Simulation summary

Formula & Space group & Case & Theory & Result & expt. \\
\hline
VWO$_4$ & Pna2$_1$, No. 33 & - & r²SCAN+U & electron DOS effective mass 2.0 mₑ; CB effective density of states at 300 K 7.3e+19 per cm³; separation between the lowest conduction band and the next one of the same spin 0.00 eV; energy separation to the opposite-spin conduction band minimum 0.74 eV; hole effective mass 1.5 mₑ; hole DOS mass m$_{dh}$ 1.2 mₑ & - \\
Au$_7$Zn$_2$Ga$_2$ & C2/m, No. 12 & - & r2SCAN & plasma frequency ω$_p$ 4.85 eV; square root of the mean-square Fermi velocity 7.45 ×10⁵ m/s; product of resistivity and mean free path 16.7 ×10⁻¹⁶ Ω m²; smallest principal plasma frequency 4.44 eV; largest intraband plasma frequency 5.26 eV; electrical resistivity times electron mean free path (ρ·λ) for transport along the best axis 15.2 ×10⁻¹⁶ Ω m² & - \\
Y$_2$TiAlN & P4/mmm, No. 123 & - & r2SCAN & saturation magnetisation μ_0M_s 0.21 T; spin polarization of the density of states at the Fermi level -1 % & - \\
AgPd2F6 & P42/mnm & - & r2SCAN & hole effective mass in the ab plane 3.1 mₑ & - \\
Rb$_2$MgH$_4$ & Pnma, No. 62 & - & r2SCAN & energy above hull (E$_{hull}$) 27 meV atom⁻¹; cohesion energy 2.09 eV per atom; crystal density 2.31 g/cm³ & - \\
rutile-type IrO$_2$ & - & - & r2SCAN & V/N 10.6 Å³ per atom & volume 10.68 Å³/atom (diffraction) \\
PbSnI$_4$ & C2/m, No. 12 & - & r²SCAN+rVV10 & calculated energy gap 2.19 eV & - \\
La2Cu5Zn & Cmcm & - & r2SCAN & volume-normalised absorption cross-section of a small spherical particle in water over 400–700 nm 22 μm²/μm³; volume-normalised absorption cross-section of a small spherical particle in water over 700–1350 nm 4.1 μm²/μm³ & - \\
AcCuIrO5 & P-1 & 193Ir Mössbauer spectrum & r2SCAN & average isomer shift relative to Ir metal -0.05 mm/s & - \\
Sc5CrRu6 & Immm & - & r2SCAN & net spin moment 0.12 μ_B/atom & - \\
PbBiO(PO$_4$) & P$\bar{1}$, No. 2 & - & r2SCAN & elastic shear modulus 26.6 GPa; Young's modulus (Y) 66.6 GPa; Poisson ratio (ν) 0.25; crystal density 7.17 g/cm³; bulk modulus −V(∂P/∂V) 41.8 GPa; universal anisotropy index (5G_V/G$_R$ + K$_V$/K$_R$ − 6) 2.6 & - \\
Na3MgIr2O6 & C2/m & - & r2SCAN & cohesive energy per atom with spin-orbit coupling (SOC) 4.50 eV per atom & - \\
ScFe$_6$In$_6$ & Immm, No. 71 & - & r2SCAN & average Bader charge of Sc 1.47 e; average Bader charge of Fe -0.07 e; average Bader charge of In -0.17 e & - \\
CoPd$_4$Zn$_5$ & P4/mmm, No. 123 & - & r2SCAN & V$_{zz}$ at the Co nucleus 2.75 ×10²¹ V/m²; cobalt electric field gradient (EFG) asymmetry parameter 0.00; modulus of the cobalt nuclear quadrupole coupling e²Qq/h 27.9 MHz; Co NQR frequency ν$_{NQR}$ (highest line) 5.99 MHz & - \\
NaBiTeS & R3m & - & r2SCAN & r2SCAN gap without SOC 1.79 eV & - \\
La3MoO7 & Pmn21 & - & HSE06 & calculated energy gap 1.60 eV & - \\